First-principles data

## SrPdPt2O6 in Cmmm, +1.5% biaxial strain in the (100) plane
HSE06 results
computed smallest direct gap: 1.448 eV
energy relative to the unstrained cell: 5.948 meV/atom
mean in-plane stress, positive in tension: 5.169 GPa

## TiNbNi2Zn2 in P-3m1, at 10 GPa
r2SCAN results
change in volume: -5.197 %

## Ti2TaVGe2 in P-4m2, on the lattice of Ti2ZrVGe2
HSE06 results
density of states within about 0.2 eV of the Fermi level: 0.490 states/eV per atom

## InAlAsSb in Pmm2, +2.4% uniaxial strain along [010], other dimensions held
BEEF-vdW results
energy relative to the unstrained cell: 4.544 meV/atom
uniaxial stress, positive in tension: 1.980 GPa

## RbY2CsS4 in P-6m2
HSE06+BSE results
binding energy of the lowest direct exciton: 0.510 eV
refractive index at 589 nm with excitons: 2.393

## BaAl2O4 in I4_1/a
SevenNet-l3i5 (machine-learned potential) results
volume: 13.7 Å³ per atom
measured: BaAl2O4 (P6322): volume 14.82 Å³/atom (diffraction)

## B2 MnRh, +2.4% biaxial strain in the (110) plane, other dimensions held
PBEsol+DMFT results
computed band gap: 0.00 eV

## La3ZnIn2 in P4/mmm, +0.75% biaxial strain in the (001) plane
HSE06 results
remark: without LO-TO splitting
top optical phonon: 115 cm⁻¹

## Li3N in Pm-3m, +1.5% uniaxial strain along [001]
MS-PBEl results
energy relative to the unstrained cell: 0.414 meV/atom
uniaxial stress, positive in tension: 1.291 GPa

## gamma-Si3N4, +4.5% uniaxial strain along [111]
r2SCAN results
volume: 8.6 Å³ per atom
measured: unstrained Si3N4 (P63/m): volume 10.40 Å³/atom (295 K, diffraction)

## Cs2Hg3Pb2S8 in P-1
r2SCAN results
remark: without LO-TO splitting
top optical phonon: 342 cm⁻¹

## Mg2NF in I41/amd, +2% biaxial strain in the (110) plane, other dimensions held
WC results
computed band gap: 2.04 eV

## Sc4SiSe3 in I4/mmm, +2% uniaxial strain along [100]
r2SCAN results
density of states within about 0.2 eV of the Fermi level: 0.419 states/eV per atom
energy relative to the unstrained cell: 4.667 meV/atom
uniaxial stress, positive in tension: 3.465 GPa

## KHI2 in I4/mcm, +3% biaxial strain in the (001) plane, other dimensions held
vdW-DF3-opt1 results
lowest optical phonon at the zone centre (negative if imaginary): 30.38 cm⁻¹

## CoPdNi2 in P4/mmm
HSE06 results
remark: doubtful: it relaxed to a cell whose proportions differ from the given one's by over 8%
volume: 12.8 Å³ per atom

## NaNbS3 in R-3
PBEsol results
hole mass (harmonic mean over directions): 0.863 m_e
shear modulus (Hill average): 14.56 GPa
Young's modulus (Hill average): 38.21 GPa
elastic constant C11: 83.21 GPa
elastic constant C12: 45.58 GPa

## Sr3InO in Pm-3m, +2% biaxial strain in the (001) plane
HSE06 results
volume: 28.5 Å³ per atom

## Ti2Pt2S3Se5 in Pm, +2.25% uniaxial strain along [001]
rVV10 results
lowest optical phonon at the zone centre (negative if imaginary): -80.65 cm⁻¹

## InGaPSb in P3m1
r2SCAN results
lattice constant a: 4.241 Å
lattice constant c: 6.991 Å
density: 5.142 g/cm³
mean distance to the nearest neighbour: 2.491 Å

## TaNbInC in P-6m2
HSE03 results
computed band gap: 0.00 eV

## Ga3AlN3As in Pm
SevenNet-0 (machine-learned potential) results
lowest optical phonon at the zone centre (negative if imaginary): 74.45 cm⁻¹

## Hf3SnO8 in P-43m
PBEsol results
remark: doubtful
mean lattice thermal conductivity at 300 K: 4.069 W/(m K)
mean lattice thermal conductivity at 300 K with a single isotope of each element: 4.077 W/(m K)

## ScPd5Al4 in P4/mmm
HISS results
density of states within about 0.2 eV of the Fermi level: 0.313 states/eV per atom

## CaMg2Se2S in Imm2
r2SCAN results
volume: 21.5 Å³ per atom